Crystal	Symmetry	Case	Theory	Remark	Result	experiment
CrNiAs2Se6	C2	-	rev-vdW-DF2	-	volume 22.0 Å³ per atom	-
Pb2ZrSnO6	P4/mmm	-	PW91	doubtful	hole mass (harmonic mean over directions) 1.647 m_e	-
RuCoAgAl	F-43m	on the lattice of RuRhAgAl	PBEsol	-	density of states within about 0.2 eV of the Fermi level 1.089 states/eV per atom; mean Fermi velocity 2.463 10⁵ m/s; spin polarisation near the Fermi level -63.29 %; largest spin moment on one atom 1.365 μB	-
MnFeTi2O6	R3	at a pressure of 1.5 GPa	PBEsol	-	theoretical band gap 0.00 eV	-
Y2Re4SnGeC2	Amm2	-	PBEsol	-	density 11.36 g/cm³; mean distance to the nearest neighbour 2.221 Å; lattice constant a 7.638 Å; lattice constant b 4.007 Å; lattice constant c 10.87 Å; mean distance from the Sn site to its 6 nearest neighbours 2.649 Å	-
PdCo	P3m1	-	LDA	-	density of states within about 0.4 eV of the Fermi level 1.119 states/eV per atom; spin polarisation near the Fermi level -55.81 %; largest spin moment on one atom 1.917 μB	Co0.5Pd0.5 (alloy, Fm-3m): ordered moment = 1.97 μB (for Co, magnetic diffuse neutron scattering)
yttrium oxytelluride (Y2O2Te)	I4/mmm	(001) biaxial strain, ε = +1%	PBEsol	-	strain normal to the (001) plane -0.658 %	-
ScPb2TaO6	Amm2	+3.6% biaxial strain in the (010) plane	SevenNet-l3i5 (machine-learned potential)	-	energy relative to the unstrained cell 21.21 meV/atom; mean in-plane stress, positive in tension 6.217 GPa	-